Calculated properties

## monoclinic LiCd2InTe3Se (No. 8)
DFT-r2SCAN results
calculated band gap: 1.50 eV

## tetragonal Ga2AlP3 (No. 119)
DFT-HSE06 results
calculated band gap: 2.29 eV

## cubic Mg2RuH6 (No. 225)
PBEsol+DMFT results
calculated band gap: 3.30 eV

## MgCdZn2Te4 (R3m)
DSH results
calculated band gap: 2.28 eV

## orthorhombic Y2AlSi2 (No. 71)
HISS results
calculated band gap: 0.00 eV

## thortveitite-type scandium pyrogermanate (No. 12)
DFT-HSE06 results
calculated band gap: 6.29 eV

## triclinic Al2In2N2PAs (No. 1)
DFT-PBEsol results
calculated band gap: 0.63 eV

## rhombohedral Ga3B2NP4 (No. 160)
HISS results
calculated band gap: 0.85 eV

## trigonal NaCaLaBr6 (No. 143), -2.25% (11-20) biaxial strain
SCAN0 results
calculated band gap: 5.95 eV

## trigonal Tl2AgRhH6 (No. 164)
evGW0@r²SCAN results
calculated band gap: 2.75 eV

## ilmenite-type ZnSiO3 (R-3)
HISS results
calculated band gap: 7.18 eV

## rhombohedral Mo2AuC (No. 160)
DFT-r2SCAN results
calculated band gap: 0.00 eV

## orthorhombic ordered Na2AgP0.5Sb0.5 (No. 38)
r²SCAN+SOC results
calculated band gap: 0.90 eV

## tetragonal KLi2F3 (No. 139)
DD-r²SCANH results
calculated band gap: 13.29 eV

## tetragonal LaAg2GeSi (No. 107), (001) plane strained biaxially by +2.4%, remaining dimensions unchanged
HISS results
calculated band gap: 0.00 eV

## Li2TeI6 (P-31m)
MVS results
calculated band gap: 2.48 eV

## tetragonal NaAg4Br5 (No. 139), -0.8% (001) biaxial strain
DD-RSH-CAM results
calculated band gap: 3.32 eV

## tetragonal ordered Rb0.5K0.5NbO3 (No. 107)
DD-r²SCANH results
calculated band gap: 3.54 eV

## gurimite (barium orthovanadate), pressure: 12 GPa
DFT-HSE06 results
calculated band gap: 5.56 eV
measured: Ba3V2O8 (R-3m) at ambient pressure: band gap = 3.57 eV (powder, UV-vis diffuse reflectance)

## triclinic LaSeO3F (No. 2)
M08-SO results
calculated band gap: 8.08 eV

## monoclinic SnTaNbS5O (No. 8)
DFT-HSE06 results
calculated band gap: 0.66 eV

## cubic Cs3SeO4H (No. 215), in the unit cell of Cs3SO4H
DFT-r2SCAN results
calculated band gap: 2.20 eV

## orthorhombic ordered Sc0.25In0.5Al0.25N (No. 65), ε_[001] = -1%, uniaxial
optB88-vdW results
calculated band gap: 1.02 eV

## Cu2ZnSnS4 (I-4), -1.5% uniaxial strain along [001]
vdW-DF2 results
calculated band gap: 0.00 eV